First-principles data

DFT-PBEsol predicts that AlLaGe2 in P-3m1 (remark: without LO-TO splitting) has a top zone-centre optical mode of 280 1/cm.
DFT-PBEsol gives IrCaCsH6 in F-43m (remark: without LO-TO splitting) a top zone-centre optical mode of 1992 1/cm.
rVV10 gives 2H-VS2 (remark: without LO-TO splitting) a top zone-centre optical mode of 404 1/cm. As measured, VS2 (P-3m1) has a highest zone-centre phonon of 390 cm⁻¹ (powder, 5 K, far-infrared absorption in a CsI pellet).
DFT-r2SCAN predicts that HfPd5 in Cmmm (remark: without LO-TO splitting) has a top zone-centre optical mode of 201 1/cm.
HSE06+D3 predicts that HfLi2I6 in P-31m (remark: without LO-TO splitting) has a top zone-centre optical mode of 243 1/cm.
PBEsol+SOC gives CuCaTeF in P4/nmm (remark: without LO-TO splitting) a top zone-centre optical mode of 285 1/cm.
DFT-r2SCAN predicts that Fe2V in I4/mmm (remark: doubtful; without LO-TO splitting) has a top zone-centre optical mode of 302 1/cm.
DFT-PBEsol predicts that Ti2SiGe in P2/m (remark: without LO-TO splitting) has a top zone-centre optical mode of 354 1/cm.
optB88-vdW gives Au2Ca2AsP in P3m1 (remark: without LO-TO splitting) a top zone-centre optical mode of 230 1/cm.
DFT-PBEsol gives Co2N in Pnnm (shear strain of +3.6% between the [010] and [100] directions) (remark: without LO-TO splitting) a top zone-centre optical mode of 694 1/cm.
DFT-HSE06 predicts that PbAg2SrCl6 in R-3 (+0.75% [1-100] uniaxial strain) (remark: without LO-TO splitting) has a top zone-centre optical mode of 223 1/cm.
DFT-PBEsol predicts that Zn2Y2Cu2As3P in Cm (+2% biaxial strain in the (001) plane, other dimensions held) (remark: without LO-TO splitting) has a top zone-centre optical mode of 279 1/cm.
r2SCAN+D3(BJ) predicts that BCl3 in P63/m (remark: without LO-TO splitting) has a top zone-centre optical mode of 928 1/cm.
DFT-r2SCAN predicts that Ga2MgSiAs4 in I-42m (remark: without LO-TO splitting) has a top zone-centre optical mode of 384 1/cm.
DFT-PBEsol predicts that ZnCu2Hf3 in P4/mmm (remark: without LO-TO splitting) has a top zone-centre optical mode of 171 1/cm.
DFT-PBEsol gives Ba2NaKBr6 in R3 (remark: without LO-TO splitting) a top zone-centre optical mode of 135 1/cm.
PET-OMat-S+D3(BJ) (machine-learned potential) gives NiTiGe in Pnma (remark: without LO-TO splitting) a top zone-centre optical mode of 325 1/cm.
DFT-PBEsol predicts that InCuGeS4 in I-4 (remark: without LO-TO splitting) has a top zone-centre optical mode of 375 1/cm.
DFT-r2SCAN gives RbIBr2 in R-3m (at the lattice parameters of KIBr2) (remark: without LO-TO splitting) a top zone-centre optical mode of 171 1/cm.
vdW-DF-cx gives ZrP2O6F2 in P-3m1 (remark: without LO-TO splitting) a top zone-centre optical mode of 1097 1/cm.
r2SCAN+D3(BJ)-ATM gives Mg2SiO4 in P-3m1 ((0001) biaxial strain, ε = +1%) (remark: without LO-TO splitting) a top zone-centre optical mode of 986 1/cm. When unstrained Mg2SiO4 (Fd-3m) is measured, the highest zone-centre phonon is 834 cm⁻¹ (Raman).
DFT-r2SCAN gives beta-MoGe2 in I4/mmm (shear strain of +4.5% between the [001] and [100] directions) (remark: without LO-TO splitting) a top zone-centre optical mode of 267 1/cm.
DFT-r2SCAN gives Cd2PbRb2Se4 in C2/m (+2% [010] uniaxial strain) (remark: without LO-TO splitting) a top zone-centre optical mode of 199 1/cm.
PET-OMAD-S (machine-learned potential) gives Li2GeMoN4 in I-4 ((001) biaxial strain, ε_∥ = +2%, ε_⊥ = 0) (remark: without LO-TO splitting) a top zone-centre optical mode of 895 1/cm.
PET-OMat-S (machine-learned potential) gives SbRh3 in Pm-3m ((001) biaxial strain, ε = +1.2%) (remark: without LO-TO splitting) a top zone-centre optical mode of 210 1/cm.
DFT-r2SCAN gives Pb2SrTe3 in P-3m1 (remark: without LO-TO splitting) a top zone-centre optical mode of 137 1/cm.
SevenNet-l3i5 (machine-learned potential) predicts that Ti2C in P-3m1 (remark: without LO-TO splitting) has a top zone-centre optical mode of 581 1/cm.
PET-OMAD-S (machine-learned potential) gives TiPd2 in I4/mmm (+1% uniaxial strain along [100]) (remark: without LO-TO splitting) a top zone-centre optical mode of 210 1/cm.
HISS gives MgO2 in Pa-3 ((001) biaxial strain, ε = -1.5%) (remark: without LO-TO splitting) a top zone-centre optical mode of 1061 1/cm.
DFT-r2SCAN gives ZnHgCdTe3 in Imm2 (remark: without LO-TO splitting) a top zone-centre optical mode of 171 1/cm.
N12 gives rock-salt SrO in Fm-3m (shear strain of +2.4% between the [001] and [110] directions) (remark: without LO-TO splitting) a top zone-centre optical mode of 201 1/cm. When unstrained SrO (Fm-3m) is measured, the highest zone-centre phonon is 224 cm⁻¹.
DFT-PBEsol gives CdHgS2 in P-4m2 (at 8 GPa) (remark: without LO-TO splitting) a top zone-centre optical mode of 322 1/cm.